Simulation summary

We ran DFT-PBE on chalcopyrite copper gallium diselenide (+0.75% (001) biaxial strain) and found that its computed VBM–CBM gap is 0.23 eV. When unstrained CuGaSe2 (chalcopyrite, I-42d) is measured, the band gap is 1.68 eV (300 K). We ran DFT-PBEsol on R-phase bismuth ferrite (-4.5% (0001) biaxial strain) (remark: not the ground state) and found that its computed VBM–CBM gap is 0.00 eV. We ran PBE0@PBE on LiAg7O4 [C2/m] (+3% biaxial strain in the (100) plane, other dimensions held) and found that its computed VBM–CBM gap is 1.97 eV. We ran DFT-PBE on TiPt3Si3Ge [Pm, monoclinic] (ε_[010] = -2%, uniaxial) and found that its computed VBM–CBM gap is 0.00 eV. When CdZn9 [Amm2] is calculated with optB86b-vdW, the computed VBM–CBM gap is 0.00 eV. We ran HSE06@PBE on Pb2ZrHfO6 [Pmm2] and found that its computed VBM–CBM gap is 3.25 eV. When Sr2CuWO6 [Fm-3m] (at 2 GPa) is calculated with DFT-r2SCAN, the computed VBM–CBM gap is 0.00 eV. We ran HSE06@PBE on Na2Be3S4 [P-6m2, hexagonal] (-1.2% (0001) biaxial strain) and found that its computed VBM–CBM gap is 3.41 eV. When ordered GaAs0.5Sb0.5 [R3m, rhombohedral] (ε_[0001] = +3%, uniaxial) is calculated with DFT-PBEsol, the computed VBM–CBM gap is 0.00 eV. Measurements on unstrained GaAs0.5Sb0.5 (alloy, F-43m) find a band gap of 0.81 eV. We ran PW91 on ordered ZrGe0.5Si0.5O4 [I-4, tetragonal] (ε_[110] = -2.4%, uniaxial) and found that its computed VBM–CBM gap is 3.78 eV. We ran HSE06@PBE on KLiNb2O6 [R32] and found that its computed VBM–CBM gap is 3.80 eV. When SrCd3O4 [Pm-3m, cubic] (in the unit cell of SrEu3O4) is calculated with DFT-PBEsol, the computed VBM–CBM gap is 0.00 eV. When CuNb [Pm-3m] is calculated with revPBE, the computed VBM–CBM gap is 0.00 eV. We ran WC on K2PtSi2 [P-3m1, trigonal] and found that its computed VBM–CBM gap is 0.00 eV. When rhombohedral BiAlO3 ([0001] axis strained by +2.4%, remaining dimensions unchanged) is calculated with HSEsol, the computed VBM–CBM gap is 4.16 eV. When rhombohedral barium titanate [R3m, rhombohedral] (+2% (0001) biaxial strain) is calculated with GW (G0W0@LDA), the computed VBM–CBM gap is 4.48 eV. In the lab, BaTiO3 (P4mm) shows a band gap of 3.3 eV (n-type). We ran HSE06@PBE on ordered ZnS0.5Se0.5 [P3m1, trigonal] (+2.25% (0001) biaxial strain) and found that its computed VBM–CBM gap is 2.50 eV. When Hf2TiS3Se3 [P3m1] (-1.2% biaxial strain in the (0001) plane) is calculated with r2SCAN0 (remark: doubtful: the step to a band edge, which was taken from another method's bands, may not hold here), the computed VBM–CBM gap is 1.44 eV. We ran mBJ on ordered Si0.5Ge0.25Sn0.25 [P-4m2, tetragonal] (under biaxial strain of +1% in the (110) plane, other dimensions fixed) and found that its computed VBM–CBM gap is 0.68 eV. When ordered Hf0.25Zr0.75C [Pm-3m, cubic] is calculated with DFT-PBE, the computed VBM–CBM gap is 0.00 eV. We ran revPBE on a sheet of MoTe2 (+3% biaxial strain in its plane) and found that its computed VBM–CBM gap is 0.00 eV. When Cs2LiInBr6 [Fm-3m, cubic] is calculated with DFT-HSE06, the computed VBM–CBM gap is 2.70 eV. We ran DFT-HSE06 on MgCuP [Pnma, orthorhombic] (+1% (100) biaxial strain) and found that its computed VBM–CBM gap is 0.66 eV. When aluminum antimonide (AlSb) [F-43m, cubic] (ε_[110] = -1.6%, uniaxial) is calculated with GW (G0W0@PBE), the computed VBM–CBM gap is 1.56 eV. Measurements on unstrained AlSb (F-43m) find a band gap of 1.58 eV (indirect). When SnCdS2 [P4/mmm, tetragonal] is calculated with MS2, the computed VBM–CBM gap is 0.00 eV. We ran HSE03 on ordered GaP0.4As0.6 [R3m, rhombohedral] and found that its computed VBM–CBM gap is 1.62 eV. As measured, GaP0.4As0.6 (alloy, F-43m) has a band gap of 1.91 eV (300 K). We ran DFT (LDA) on beta-tin selenide [Cmcm, orthorhombic] (under biaxial strain of +1.6% in the (010) plane, other dimensions fixed) (remark: doubtful) and found that its computed VBM–CBM gap is 0.49 eV. As measured, unstrained SnSe (layered orthorhombic, Pnma) has a band gap of 0.86 eV (298 K). We ran GW (G0W0@PBE) on ordered In0.5Ga0.5Se0.5S0.5 [P3m1, trigonal] (under 4 GPa) and found that its computed VBM–CBM gap is 1.45 eV. When Pd3IrPt2Ge3 [Pm, monoclinic] is calculated with PBEsol+SOC, the computed VBM–CBM gap is 0.00 eV. We ran GW (G0W0@PBE) on NaBeSb [P63/mmc, hexagonal] (-1.6% (0001) biaxial strain) and found that its computed VBM–CBM gap is 1.34 eV. When ordered GaP0.25As0.5Sb0.25 [Cm, monoclinic] (in the unit cell of In4PAs2Sb) is calculated with DFT-PBEsol, the computed VBM–CBM gap is 0.00 eV. We ran PBE+D3(BJ) on ordered In0.5Ga0.5As0.5Sb0.5 [R3m, rhombohedral] (+1.5% (0001) biaxial strain) and found that its computed VBM–CBM gap is 0.00 eV.